Calculations on TiNi3 (R-3m) with MEAM (force field) yield a cell volume per atom of 12.0 Å3/atom. As measured, TiNi3 (P63/mmc) has a volume of 11.67 Å³/atom (diffraction).
With MS0, we obtain for MoTiVS6 (#156) (remark: doubtful: the average over energy may be far from the value at the Fermi level itself, and can even change the other way) a DOS within ~0.2 eV of EF of 0.172 states/eV per atom.